## FeCo2 (I4/mmm)
DFT-r2SCAN results
average volume per atom: 11.1 Å^3/atom

## ordered Ga₀.₂₅Al₀.₇₅Sb₀.₅As₀.₅ (Pm), uniaxial [010] strain of -1%
DFT-r2SCAN results
unit-cell parameter a: 6.887 Å
lattice constant b: 4.138 Å
unit-cell parameter c: 7.252 Å
calculated density: 4.371 g/cm3
average nearest-neighbor distance: 2.512 Å
shortest As nearest-neighbour distance: 2.463 Å

## MoZn₃ (Pm3̄m), lattice parameters set to TiZn₃ values
DFT-PBE results
remark: doubtful
average electron speed at the Fermi level: 4.258 10⁵ m/s

## tetrataenite (NiFe), (001)-plane biaxial strain: +1%, cell clamped out of plane
WC results
magnetization M: 1.64 μB/atom
experiment: unstrained NiFe (alloy, Fm-3m): saturation moment per atom = 1.64 μB (magnetic induction)

## barium ferroniobate (P4/mmm), (001)-plane biaxial strain: +1.5%, cell clamped out of plane
DFT-PBEsol results
DOS near E_F (about ±0.2 eV): 0.258 states/eV per atom
spin polarization near the Fermi level: -44.01 %
maximum site-projected spin moment: 3.501 μB
total energy per atom referenced to zero strain: 5.875 meV atom⁻¹
average in-plane stress (tensile positive): 5.109 GPa

## LuAgV₄O₁₂ (P1̄)
DFT-PBEsol results
Debye temperature from elastic wave velocities: 311.5 K

## Sc₂BiAlO₆ (R3)
MACE-MPA-0 (machine-learned potential) results
formation enthalpy: -2.86 eV/atom

## ordered Sr₀.₅Ca₀.₅Al₂Si₂ (P2/m), (001)-plane biaxial strain: -3%, cell clamped out of plane
DFT-PBE results
remark: doubtful
DOS near E_F (about ±0.2 eV): 0.101 states/eV per atom